DFT results

We ran LDA on trigonal TaSiC2 (P3m1) (+3% (0001) biaxial strain) and found that its electronic density of states near the Fermi level (within about 0.2 eV) is 0.500 states/eV per atom and its average vF is 3.387 10⁵ m/s.
When orthorhombic GeSiO4 (Cmmm) is calculated with PBEsol, the CBM effective mass is 0.34 mₑ.
We ran PBE on rhombohedral CaCdFe4O8 (R3m) and found that its average volume per atom is 11.9 Å3/atom.
We ran HSE06 on wurtzite GaN (P63mc) and found that its calculated lowest direct bandgap is 3.242 eV. Measurements on it find a band gap of 3.4 eV (wurtzite, at Γ).
When normal spinel Mg2TiO4 (P = 7.5 GPa) is calculated with PBEsol, the a-axis length is 8.261 Å, the crystal density is 3.782 g cm⁻³, the nearest-neighbor distance averaged over all atoms is 1.885 Å, the smallest first-neighbour distance of oxygen is 1.821 Å, the maximum distance from O to its first-shell neighbors is 1.821 Å and the volume change is -4.191 %. Experiment gives Mg2TiO4 (cubic, Fd-3m) at ambient pressure a density of 3520 kg/m³. Experiment gives Mg2TiO4 (spinel, Fd-3m) at ambient pressure a = 8.441 Å (polycrystal, quenched from 1200 C).
We ran PBEsol on TiSiC2 (P63mc) (on the lattice of HfSiC2) and found that its CBM effective mass is 0.46 mₑ.
We ran PBE on orthorhombic YScGaN3 (Pmmm) and found that its average volume per atom is 12.2 Å3/atom.
We ran LDA on orthorhombic Ag3Al5 (Amm2) and found that its electronic density of states near the Fermi level (within about 0.2 eV) is 0.342 states/eV per atom.
We ran LDA on orthorhombic LiAuS2 (Pnnm) and found that its CBM effective mass is 0.69 mₑ.
We ran LDA on tetragonal CaPdO2 (P4/mmm) and found that its average volume per atom is 12.1 Å3/atom.
We ran PBEsol on cubic Sr2PbSnO6 (Fm-3m) and found that its G_Hill is 70.56 GPa, its Young's modulus E in the Hill approximation is 180.9 GPa, its elastic stiffness constant C11 is 275.6 GPa, its elastic stiffness constant C12 is 69.79 GPa, its elastic stiffness constant C44 is 54.59 GPa and its Poisson's ratio from the Hill-averaged bulk and shear moduli is 0.282.
We ran r2SCAN on monoclinic MgZn3O4 (Pm) (+1.5% equibiaxial strain in (010), other strain components zero) and found that its nearest-neighbor distance averaged over all atoms is 1.988 Å, its smallest first-neighbour distance of magnesium is 1.975 Å and its maximum distance from Mg to its first-shell neighbors is 1.990 Å.
When tetragonal SiO2 (I41/amd) is calculated with SCAN, the calculated VBM–CBM gap is 6.98 eV. Measurements on SiO2 (phase not stated) find a band gap of 9.0 eV (300 K).
We ran WC+U on monoclinic NaFeO2 (C2/m) (-0.5% (100) biaxial strain) and found that its largest atomic spin magnetic moment is 4.162 μB. In the lab, unstrained NaFeO2 (β, Pna21) shows an ordered moment of 4.2 μB (for Fe, 290 K).
We ran HSE06 on BiSbSeTe2 (C2/m) (remark: doubtful: the step to a band edge, which was taken from another method's bands, may not hold here) and found that its calculated lowest direct bandgap is 0.147 eV.
When orthorhombic Hf3SnO8 (Pmm2) is calculated with PBEsol, the formation energy is -3.14 eV atom⁻¹.
When Li2TaNbO6 (R-3) (+2.4% biaxial strain in the (0001) plane) is calculated with PBEsol, the a-axis length is 5.290 Å, the c is 13.50 Å, the crystal density is 5.844 g cm⁻³, the nearest-neighbor distance averaged over all atoms is 2.003 Å, the smallest first-neighbour distance of niobium is 1.988 Å and the maximum distance from Nb to its first-shell neighbors is 1.988 Å.
We ran PBE on cubic Ag2NiSn (Fm-3m) and found that its average volume per atom is 17.3 Å3/atom.
We ran LDA on CoNiIn2 (P4/mmm) (-2.4% biaxial strain in the (001) plane) and found that its total magnetic moment per atom is 0.08 μB per atom.
We ran PBE on hexagonal Na2Be3S4 (P-6m2) and found that its CBM effective mass is 0.57 mₑ.
We ran PET-OMat-S (machine-learned potential) on rhombohedral CoIrSi4 (R-3m) (remark: without LO-TO splitting) and found that its highest phonon wavenumber at q = 0 (without LO–TO splitting) is 358 cm^-1.
We ran BLYP on tetragonal BaAl4 (I4/mmm) (under uniaxial strain of +0.75% in the [001] direction) and found that its electronic density of states near the Fermi level (within about 0.2 eV) is 0.281 states/eV per atom, its elastic strain energy is 0.382 meV per atom and its uniaxial tensile stress (negative in compression) is 0.617 GPa.
We ran PBEsol on orthorhombic MoFe (Cmme) (under uniaxial strain of +1% in the [100] direction) and found that its average volume per atom is 13.3 Å3/atom.
When cubic Ca2OsH6 (Fm-3m) (-1% (110) biaxial strain) is calculated with PBE, the average volume per atom is 10.5 Å3/atom.
When LiCaGaAs2 (P3m1) (-3.6% biaxial strain in the (0001) plane, other dimensions held) is calculated with PBEsol (remark: without LO-TO splitting), the highest phonon wavenumber at q = 0 (without LO–TO splitting) is 427 cm^-1.
We ran PET-OMat-S+D3(BJ) (machine-learned potential) on cubic In3GaN4 (P-43m) (+1.2% (110) biaxial strain) and found that its average volume per atom is 14.8 Å3/atom.
When orthorhombic Ag3AuCu2Sn2 (Amm2) is calculated with PBEsol, the maximum distance from Ag to its first-shell neighbors is 3.024 Å.
We ran PBEsol on orthorhombic TaWN2 (Pmm2) and found that its crystal density is 15.74 g cm⁻³, its nearest-neighbor distance averaged over all atoms is 2.197 Å, its a-axis length is 2.866 Å, its cell length b is 2.891 Å, its c is 5.003 Å and its average distance from the Ta site to its 6 nearest neighbors is 2.203 Å.
When monoclinic Cd4S2SeTe (Cm) (+3% uniaxial deformation along [010], cell otherwise fixed) is calculated with PBEsol, the elastic strain energy is 5.027 meV per atom and the uniaxial tensile stress (negative in compression) is 2.147 GPa.
We ran PBE+D3(BJ) on 3R-MoSe2 (R3m) (+2% biaxial strain in the (0001) plane, other dimensions held) and found that its calculated lowest direct bandgap is 1.351 eV. In experiments on unstrained MoSe2 (P63/mmc), the smallest direct gap is 1.54 eV (spectroscopic ellipsometry).
When monoclinic InS (C2/m) (+1% (001) biaxial strain) is calculated with revPBE+D3(BJ), the softest optical mode frequency at q = 0 (negative if unstable) is 43.70 cm^-1.
When Mg3Zn2O5 (R-3m) (+3% uniaxial strain along [0001]) is calculated with PBE, the average volume per atom is 10.0 Å3/atom.